monoclinic ordered Ga0.625Al0.375P (space group #6), P_Al⁰ (site 2 of 3), 32-atom cell by HSE06 -> calculated maximum gap around the Fermi energy 0.481 eV
monoclinic ordered ZnS0.25Se0.75 (space group #8) by HSE12+SOC -> calculated maximum gap around the Fermi energy 2.671 eV, calculated occupied-unoccupied gap 2.671 eV
monoclinic LuBiO3 (space group #9), Ge_Bi (3-fold site), 1 in 8 by HSE06 -> calculated maximum gap around the Fermi energy 2.689 eV, calculated occupied-unoccupied gap 0.000 eV
tetragonal RuAl2 (space group #139) by r2SCANh (remark: doubtful) -> calculated maximum gap around the Fermi energy 0.452 eV, calculated occupied-unoccupied gap 0.452 eV [experiment: RuAl2 (Fddd): band gap = 0.3 eV (polycrystal, 95% dense, Arrhenius fit of resistivity above 500 K)]
rhombohedral GeBi2Te4 (space group #166), Sc_Ge, 1 in 4 by HSE06 -> calculated maximum gap around the Fermi energy 1.119 eV, calculated occupied-unoccupied gap 0.000 eV [experiment: undoped GeBi2Te4 (R-3m): band gap = 0.18 eV]
monoclinic strontium dialuminate (space group #15), Cd_Al (site 1 of 2), 1 in 16 by HSE06 -> calculated maximum gap around the Fermi energy 3.061 eV, calculated occupied-unoccupied gap 2.227 eV, total spin magnetic moment of the cell 1 μ_B, highest spin moment of any atom 0.583 μ_B [experiment: SrAl4O7 (C2/c): optical gap = 5.11 eV (powder, doped with 15% Dy3+, combustion synthesis, UV absorption)]
trigonal BaTiP2S8 (space group #147), Ge_P, 1 in 6 by PBEsol -> calculated maximum gap around the Fermi energy 0.733 eV, calculated occupied-unoccupied gap 0.000 eV
tetragonal Ge5Si7 (space group #115), Sn_Si (site 1 of 4), 1 in 28 by evGW@r2SCAN -> calculated maximum gap around the Fermi energy 0.821 eV, calculated occupied-unoccupied gap 0.821 eV
rhombohedral Sr2PAt (space group #166) by HSE06 -> calculated maximum gap around the Fermi energy 2.397 eV, calculated occupied-unoccupied gap 2.397 eV
cubic calcium pyroantimonate (space group #227), V_O⁰ (next to 2 Sb), 44-atom cell by PBEsol -> calculated maximum gap around the Fermi energy 0.398 eV, calculated occupied-unoccupied gap 0.398 eV [experiment: undoped Ca2Sb2O7 (weberite, Imma): band gap = 3.9 eV]
tetragonal ordered Mg0.5Cd0.5Se (space group #115) by HSE06 -> calculated maximum gap around the Fermi energy 2.437 eV, calculated occupied-unoccupied gap 2.437 eV
rhombohedral GaAl6As6Sb (space group #160) by r2SCANh -> calculated maximum gap around the Fermi energy 1.124 eV, calculated occupied-unoccupied gap 1.124 eV
monoclinic In2Ga2P3As (space group #8), Pb_In (next to 4 P), 1 in 8 by HSE06 -> calculated maximum gap around the Fermi energy 0.517 eV, calculated occupied-unoccupied gap 0.000 eV
monoclinic WTiO4 (space group #4), V_Ti⁰, 24-atom cell by r²SCAN -> calculated maximum gap around the Fermi energy 2.337 eV, calculated occupied-unoccupied gap 0.000 eV
rhombohedral Ba2PbB6O12 (space group #148) by HSE06 -> calculated maximum gap around the Fermi energy 5.373 eV, calculated occupied-unoccupied gap 5.373 eV
α-beryllia by DD-r2SCANH -> calculated maximum gap around the Fermi energy 11.75 eV, calculated occupied-unoccupied gap 11.75 eV [experiment: band gap = 10.6 eV]